First-principles data

1. Rh5Pt3 (space group P4/mmm), (110) surface plane, 9.6 Å thick film: optB88-vdW work function 5.64 eV
2. Mn3Co3Si2 (space group R3m), (11-20) surface plane, 7.9 Å thick film: HSE03 work function 4.34 eV
3. CuSiO3 (space group Pmma), Mg substituting for Si, 12.5% Mg: r2SCAN+rVV10 (remark: not the ground state) total spin magnetic moment of the cell 6 μB, maximum atom-resolved spin moment 0.702 μB
4. NiB (space group I41/amd), (110) surface, 5.2 Å film: TM (remark: doubtful: it includes the strain energy of another functional's geometry) surface energy σ 2.21 J/m²
5. CoAg2Al2 (space group R3m), Cu substituting for Co, 1 in 7: PBEsol near-Fermi-level density of states (DOS, window half-width ≈ 0.4 eV) 0.567 states/eV per atom, DOS spin polarization near EF -23.20 %, total spin magnetic moment of the cell 5.462 μB, maximum atom-resolved spin moment 0.972 μB
6. Pd4Cu3As (space group I4/mmm): HSE06 near-Fermi-level density of states (DOS, window half-width ≈ 0.4 eV) 0.291 states/eV per atom
7. Al5P4As (space group Cm), (010) surface plane, 7.8 Å thick film: HISS VBM depth below vacuum 6.51 eV
8. Hf2Mo3Cr (space group R-3m), Mo_{Cr}^{0} defect, 24 atoms/cell: PBEsol near-Fermi-level density of states (DOS, window half-width ≈ 0.4 eV) 0.619 states/eV per atom
9. Nb12Al3Sn (space group Pmmm), V_{Nb}^{0} defect (site 3 of 5), 32 atoms/cell: r2SCAN+SOC near-Fermi-level density of states (DOS, window half-width ≈ 0.4 eV) 1.055 states/eV per atom
10. HfSi2C3 (space group Imm2), Lu_{Hf} defect, 1-in-9 replacement: MS-B86bl calculated widest gap in the density of states around EF 0.202 eV, calculated ε(lowest unoccupied) − ε(highest occupied) 0.017 eV
11. Ti2AlC (space group R3m): PBEsol near-Fermi-level density of states (DOS, window half-width ≈ 0.2 eV) 0.352 states/eV per atom, average Fermi velocity 4.129 10⁵ m/s
12. Cu2SiSSe2 (space group Cmc21): GW (G₀W₀@r2SCAN) calculated Eg 1.61 eV
13. Ti4ZnN3 (space group P63/mmc): PET-OMat-S (machine-learned potential) bulk modulus 173 GPa
14. Re2WNi12 (space group I4/m): r²SCAN near-Fermi-level density of states (DOS, window half-width ≈ 0.4 eV) 0.885 states/eV per atom, mixing energy relative to ReNi4 and WNi4 in the I4/m structure -2.456 meV atom⁻¹
15. K3NbO2S2 (space group Fmm2): r²SCAN Debye temperature from elastic wave velocities 213.0 K
16. HfTiGe (space group P4/nmm): r2SCAN+SOC near-Fermi-level density of states (DOS, window half-width ≈ 0.4 eV) 0.723 states/eV per atom
17. Sr2PdAg (space group Fm-3m), (110) surface plane, 10.6 Å thick film: HISS near-Fermi-level density of states (DOS, window half-width ≈ 0.2 eV) 0.407 states/eV per atom
18. YPt2Pd (space group P4/mmm), Al_{Pt} defect, 1-in-16 replacement: r²SCAN unit-cell edge length a 4.061 Å, length of lattice vector c 4.176 Å, average bond length at the dopant site (12 nearest neighbors) 2.883 Å, lattice volume change on a per-atom basis 0.185 %
19. NbW3Se7Te (space group P3m1), neutral Se vacancy (site 3 of 7), 48-atom cell: optB86b-vdW near-Fermi-level density of states (DOS, window half-width ≈ 0.4 eV) 0.327 states/eV per atom
20. PbBi2Po4 (space group R-3m), 2D sheet, 2L: HSE06 calculated Eg 0.52 eV
21. Cu2CdGeS2Te2 (space group C2), Bi_{Cd} defect, 1-in-4 replacement: r²SCAN unit-cell edge length a 12.44 Å, b-axis lattice constant 5.801 Å, length of lattice vector c 5.952 Å, average bond length at the dopant site (4 nearest neighbors) 2.884 Å, lattice volume change on a per-atom basis 1.566 %
22. β-germanium nitride (space group P63/m), Ag_{Ge} defect, 8.33% Ag substitution: r²SCAN calculated widest gap in the density of states around EF 1.105 eV, calculated ε(lowest unoccupied) − ε(highest occupied) 0.462 eV
23. Y2Pt4InAl, film with its surfaces parallel to the (10-10) planes, t ≈ 8 Å, outermost Pt atoms replaced with Ni: r²SCAN near-Fermi-level density of states (DOS, window half-width ≈ 0.2 eV) 0.623 states/eV per atom
24. Ba3Ti2S7 (space group I4/mmm), Cl_{S} defect (site 3 of 3), 1-in-14 replacement: r²SCAN calculated widest gap in the density of states around EF 0.229 eV, calculated ε(lowest unoccupied) − ε(highest occupied) 0.000 eV
25. YCo2Zn (space group R3m), (11-20) surface plane, 6.0 Å thick film: PBEsol work function 4.05 eV
26. CaPt4Ge2 (space group P42/mnm): PBEsol near-Fermi-level density of states (DOS, window half-width ≈ 0.4 eV) 0.422 states/eV per atom, Hill-averaged shear modulus GH 48.44 GPa, isotropic Young's modulus in the Voigt–Reuss–Hill (VRH) scheme 132.9 GPa, C11 214.8 GPa, C12 157.3 GPa, C13 140.5 GPa
27. delafossite CuGaO2 (space group R-3m), Rh substituting for Cu, 25% Rh: HSE06 (remark: doubtful) calculated widest gap in the density of states around EF 0.791 eV; vs experiment: undoped CuGaO2 (R-3m): band gap 2.55 eV (powder, optical absorption)
28. SrAu2ZnSn (space group I-4m2): PET-OMAD-S (machine-learned potential) bulk modulus 69 GPa
29. KZn2BO3Br2 (space group R32), As_{O} defect, 1-in-12 replacement: MACE-MPA-0 (machine-learned potential) substitutional energy 5.44 eV
30. Ga6AlSb7 (space group Imm2), Zn_{Ga} defect (site 2 of 3), 1-in-12 replacement: HSE06 substitutional energy 0.67 eV
31. indium tantalate (space group Cmmm): HISS calculated Eg 5.03 eV
32. TaW2Mo (space group Imm2), (010) surface, 9.0 Å film: r²SCAN (remark: doubtful) near-Fermi-level density of states (DOS, window half-width ≈ 0.2 eV) 0.582 states/eV per atom